Calculated properties

monoclinic HfSi₂N₄ in Cc, No. 9, -1.2% uniaxial strain along [100] / PBE / volume: 10.8 Å³ per atom
hexagonal ZrSiC₂ in P6₃mc, No. 186 / PBE0 / calculated smallest direct gap: 2.221 eV
ThCu4Al8 in I4/mmm / PBEsol / elastic constant C33: 178.1 GPa / elastic constant C44: 54.04 GPa / Poisson's ratio (Hill average): 0.288 / longitudinal speed of sound in a polycrystal: 5.639 km/s / transverse speed of sound in a polycrystal: 3.076 km/s / elastic Debye temperature: 411.2 K
copper, at 9 GPa / GFN1-xTB (tight binding) / volume: 12.7 Å³ per atom [measured: Cu (Fm-3m) at ambient pressure: volume 11.60 Å³/atom (diffraction)]
monoclinic AlBN₂ in Cm, No. 8 / PBEsol / lattice constant a: 11.27 Å / lattice constant b: 2.666 Å / lattice constant c: 4.897 Å / density: 3.161 g/cm³ / mean distance to the nearest neighbour: 1.586 Å / β of the conventional cell: 110.1 °
trigonal Co₂MoSi₆ in P3̄m1, No. 164, at 5 GPa / LDA (VWN) / density of states within about 0.2 eV of the Fermi level: 0.364 states/eV per atom
hexagonal phosphorus(III) bromide in P6₃, No. 173 / rev-vdW-DF2 / volume: 32.3 Å³ per atom
Ta2WMo2C5 in P3m1, +2% biaxial strain in the (0001) plane / PBEsol / lattice constant a: 3.000 Å / lattice constant c: 14.08 Å / density: 12.07 g/cm³ / mean distance to the nearest neighbour: 2.212 Å / shortest distance from C to its first shell of neighbours: 2.186 Å / longest distance from C to its first shell of neighbours: 2.292 Å
trigonal SnSi₂CGe₂ in P3m1, No. 156 / PET-OMat-S (machine-learned potential) / volume: 20.0 Å³ per atom
LiAlSbNbO6 in Pm / PBEsol (remark: doubtful) / hole mass (harmonic mean over directions): 2.027 m_e
Pb2ZrSnO6 in P4mm / r2SCAN (remark: doubtful: it includes the strain energy of another functional's geometry) / energy of formation: -2.22 eV per atom
tetragonal SnTiPbSrO₆ in P4mm, No. 99 / PBE (remark: doubtful) / mean electron mass: 0.73 electron masses
tetragonal TiZrSr₂O₆ in P4/mmm, No. 123, at 15 GPa / PBE / lattice constant a: 5.578 Å / lattice constant c: 3.977 Å / density: 5.507 g/cm³ / mean distance to the nearest neighbour: 2.109 Å / shortest distance from Zr to its first shell of neighbours: 1.988 Å / longest distance from Zr to its first shell of neighbours: 2.035 Å
cubic ScCuCs₂I₆ in Fm3̄m, No. 225 / PBE (remark: doubtful: the cell is unstable against strain in DFT) / elastic constant C11: 15.14 GPa / elastic constant C12: 22.49 GPa / elastic constant C44: 11.20 GPa
RuCuAl4 in I422, -0.5% uniaxial strain along [110] / PBE / mean transverse strain: 0.151 %
hexagonal Ge₃Si₃N₈ in P6̄, No. 174 / PET-OMat-S (machine-learned potential) / energy of formation: -0.62 eV per atom
monoclinic Gd₂EuF₈ in C2/m, No. 12 / PBE+U / largest spin moment on one atom: 6.840 μB
WMo5N6 in C2/m / LDA / density of states within about 0.4 eV of the Fermi level: 0.463 states/eV per atom
cubic FeCo in Fd3̄m, No. 227 / RPBE (remark: doubtful: it includes the strain energy of another functional's geometry) / energy relative to the R-3m order: 25.95 meV/atom
orthorhombic GeSi₈C in Imm2, No. 44 / MACE-MPA-0 (machine-learned potential) / energy of formation: 0.16 eV per atom
orthorhombic Sn₂Mn₅Ti in Amm2, No. 38 / PBE (remark: doubtful) / volume: 14.6 Å³ per atom
GeO in Cmce / rev-vdW-DF2 / hole mass (harmonic mean over directions): 1.167 m_e
orthorhombic FeTeS in Pmn2₁, No. 31, +4.5% shear strain between [001] and [100] / HSE06 / calculated smallest direct gap: 1.401 eV
monoclinic SnMnNa₂Te₄ in Cm, No. 8 / LDA / net moment: 0.43 μB per atom